With HISS+SOC, we obtain for BeGaAlTe4 in I-4 ((001) biaxial strain, ε = -0.8%) a theoretical minimum direct energy gap of 2.351 eV, a total energy per atom referenced to zero strain of 0.848 meV per atom and an average in-plane stress (tensile positive) of -0.602 GPa.
Calculations on MgHgC4N4S4 in I-4 with PBEsol yield a theoretical minimum direct energy gap of 2.933 eV.
Calculations on Sn2PtSe6 in P-31m (+0.75% biaxial strain in the (0001) plane) with HSE06 yield a theoretical minimum direct energy gap of 1.690 eV.
Calculations on Y2In2Se5S in Cm (uniaxially strained by -1.5% along [001]) with LDA yield a theoretical minimum direct energy gap of 0.434 eV.
Measurements on unstrained AgInSe2 (chalcopyrite, I-42d) find a band gap of 1.24 eV (300 K). With r2SCANh, we obtain for chalcopyrite AgInSe2 in I-42d (+0.5% biaxial strain in the (110) plane) a theoretical minimum direct energy gap of 0.982 eV, a total energy per atom referenced to zero strain of 0.317 meV per atom and an average in-plane stress (tensile positive) of 0.366 GPa.
With r2SCAN, we obtain for zinc aluminum telluride (ZnAl2Te4) in P-42m a theoretical minimum direct energy gap of 1.998 eV.
With GLLB-SC, we obtain for antifluorite Rb2Se in Fm-3m a theoretical minimum direct energy gap of 5.292 eV.
With LDA, we obtain for KLi2As in R3m a theoretical minimum direct energy gap of 0.207 eV.
Calculations on hafnon (hafnium silicate) (+1.5% [110]/[001] shear strain) with HSE06 yield a theoretical minimum direct energy gap of 7.119 eV.
Calculations on CaAl2Se4 in Cccm with HSE06 yield a theoretical minimum direct energy gap of 3.987 eV.
With DSH, we obtain for MgCdHgZnSe4 in Pm a theoretical minimum direct energy gap of 2.096 eV.
With HSE06, we obtain for Cs2NaGaH6 in Fm-3m a theoretical minimum direct energy gap of 2.543 eV.
Calculations on CoIr3Sb4Te4 in R3 (biaxially strained by +2.4% in the (0001) plane, cell otherwise fixed) with r2SCAN yield a theoretical minimum direct energy gap of 1.015 eV.
With M11-L, we obtain for strontium disulfide (SrS2) in C2/c a theoretical minimum direct energy gap of 1.602 eV.
In the lab, unstrained GaSe (P63/mmc) shows a smallest direct gap of 1.97 eV (powder, diffuse reflectance). With PBE0, we obtain for gallium selenide (GaSe) in P63/mmc (same cell size and shape as GaS) a theoretical minimum direct energy gap of 3.373 eV.
With HSE06, we obtain for Na2SrPbCl6 in R3 a theoretical minimum direct energy gap of 5.378 eV.
Calculations on Mg2Zn2S3Se in P3m1 (+2% uniaxial strain along [11-20], other dimensions held) with HSE06 yield a theoretical minimum direct energy gap of 2.839 eV, a total energy per atom referenced to zero strain of 2.657 meV per atom and a uniaxial stress (tension positive) of 1.895 GPa.
Calculations on BeHgS2 in P-4m2 (uniaxially strained by -2.25% along [001]) with DD-RSH-CAM yield a theoretical minimum direct energy gap of 2.374 eV.
With DD-RSH-CAM, we obtain for AgAlSnS4 in I-4 a theoretical minimum direct energy gap of 3.437 eV.
Calculations on Cs2FCl in R-3m with M06-2X yield a theoretical minimum direct energy gap of 8.060 eV.
With HSE06, we obtain for Ba2RhVO6 in Fm-3m a theoretical minimum direct energy gap of 1.715 eV.
With r2SCAN50, we obtain for In6AsSb5 in Pmm2 (same cell size and shape as Ga6AsSb5) a theoretical minimum direct energy gap of 3.134 eV.
Calculations on Mg2Cd4Se5Te in P3m1 with PBEsol yield a theoretical minimum direct energy gap of 0.287 eV.
Calculations on Zr2SnS2Se4 in P3m1 with r2SCAN yield a theoretical minimum direct energy gap of 1.213 eV.